Computed values

Compound; Symmetry; Case; Theory; Cell volume per atom [Å3/atom]; experiment
Ca5 Sb1; P6_3/mmc, hexagonal; -; r2SCAN; 44.7; -
Cs1 P1 S3; C222_1, orthorhombic; -; r2SCAN+rVV10; 28.5; -
cobalt pentlandite (Co9S8); -; ISPIN = 1; r2SCAN+rVV10; 13.3; Co9S8 (Fm-3m): volume = 14.39 Å³/atom (diffraction)
Cs2 Ga1 Na1 P2; Ibam, orthorhombic; -; rev-vdW-DF2; 28.9; -
B1 Ni4 Si1; P-6, hexagonal; -; r2SCAN; 9.7; -
BT8 elemental silicon; -; -; r2SCAN; 18.2; Si (Fd-3m): volume = 20.02 Å³/atom (diffraction)
Ag2 B1 Pd6; P-3m1, trigonal; -; r2SCAN; 14.7; -
F4 Mg1 Xe1; P4/mmm, tetragonal; -; PBE; 22.3; -
Ca1 Pd1 Sn2; Cmcm, orthorhombic; -; PBE; 23.8; -
ZrOsInGa4; P4/mmm; -; r2SCAN; 18.0; -
Ni3 Zr1; Pmmn, orthorhombic; -; PBE; 13.3; Ni3 Zr1 (P63/mmc): volume = 13.13 Å³/atom (diffraction)
Ge1 Hf4 Sb7; Pm, monoclinic; -; r2SCAN; 23.1; -
barium thorium oxide (BaThO3); Imma, orthorhombic; -; HSE06; 18.2; BaThO3 (Pm-3m): volume = 17.98 Å³/atom (diffraction)
Ba1 N5 Pa2 Ti1; Immm, orthorhombic; -; r2SCAN; 14.7; -
Mo2 Na5 Sc3 Te10; C2/m, monoclinic; -; r2SCAN; 28.3; -
Br5 Re3 S2; I-4, tetragonal; -; PBE; 38.4; -